Computed values

SOGGA predicts that a substitutional Lu impurity at the Sc site (LuSc) (site 1 of 3) in Sc5RuAu4 (P4/mmm) (5% Lu-doped) (remark: doubtful: the k-mesh, or the interpolation on it, may be too coarse) has a density of states N(E) averaged over approximately EF ± 0.4 eV of 0.720 states/eV per atom. rev-vdW-DF2 predicts that a substitutional Ca impurity at the Sr site (CaSr) (site 2 of 2) in Sr5Cu2O8 (I4/mmm) (1 out of 15) (remark: doubtful: it includes the strain energy of another functional's geometry) has a ΔE_sub of -0.26 eV. HSE06 predicts that La2GaAlSi4 (Amm2) has an atomic volume of 20.3 Å3/atom. HSE06 predicts that CsKS (Pnma) has a theoretical energy band gap of 3.46 eV. DD-PBE0 predicts that a substitutional O impurity at the C site (OC) (site 3 of 3) in moissanite-6H (SiC) (1 out of 24) (remark: doubtful: the cell, or its vacuum, may be too small for this result) has a theoretical largest Eg near the Fermi energy of 1.102 eV and a theoretical electronic gap between occupied and empty levels of 1.102 eV. Experiment gives undoped SiC (6H, P63mc) a band gap of 3.05 eV. r2SCAN+D3(BJ) predicts that a substitutional Zn impurity at the In site (ZnIn) in InGa5S6 (P3m1) (1 out of 4) has a ΔE_sub of 0.87 eV. LDA predicts that a substitutional Ti impurity at the Hf site (TiHf) (10-fold site) in Hf3Te2 (I4/mmm) (16.7% Ti-doped) has a density of states N(E) averaged over approximately EF ± 0.4 eV of 0.688 states/eV per atom. DD-RSH-CAM gives a substitutional Zn impurity at the Ga site (ZnGa) in hexagonal YGaO3 (P63cm) (1 out of 6) a theoretical largest Eg near the Fermi energy of 3.875 eV, a theoretical electronic gap between occupied and empty levels of 2.131 eV, a cell spin magnetic moment of 1 μ_B and a largest on-site spin moment of 0.255 μ_B. TM predicts that the LaIr (10-10) surface (P63/mmc) (slab thickness = 11.5 Å) has a density of states N(E) averaged over approximately EF ± 0.2 eV of 0.550 states/eV per atom. PBEsol predicts that a substitutional Pb impurity at the Ag site (PbAg) in Co2AgS4 (I41/amd) (1 out of 4) has a ΔE_sub of 0.28 eV. HSE06 gives Te substituting for Se (site 2 of 2) in Zn4SSe3 (P-4m2) (1 in 12) a theoretical largest Eg near the Fermi energy of 2.341 eV and a theoretical electronic gap between occupied and empty levels of 2.341 eV. PBEsol+SOC gives NaCeSe2 (R-3m) a largest on-site spin moment of 0.885 μ_B and a largest single-atom μ_orb (magnitude) of 0.862 μ_B. HSE06+D3 predicts that a 2D slab of WSSe (Pnnm) (1-layer-thick film) has a theoretical minimum vertical band gap of 2.308 eV. Experimentally, WSSe (alloy, P63/mmc) has an optical gap of 1.77 eV (1 layer, micro-photoluminescence peak). HSE06 gives a substitutional Ru impurity at the Co site (RuCo) (next to 4 B, 2 Co and 9 Ni) in FeCo4Ni3B4 (Amm2) (1 out of 12) a density of states N(E) averaged over approximately EF ± 0.4 eV of 0.253 states/eV per atom, a degree of spin polarisation around EF of -24.55 %, a cell spin magnetic moment of 28.55 μ_B and a largest on-site spin moment of 3.033 μ_B. HSE06 predicts that Ca2AuCu4As3 (P-4m2) has a density of states N(E) averaged over approximately EF ± 0.4 eV of 0.234 states/eV per atom. r2SCAN+rVV10 predicts that a substitutional Ga impurity at the Co site (GaCo) in WMoRu5Co (Amm2) (1 out of 4) (remark: doubtful: it includes the strain energy of another functional's geometry) has a ΔE_sub of -0.72 eV.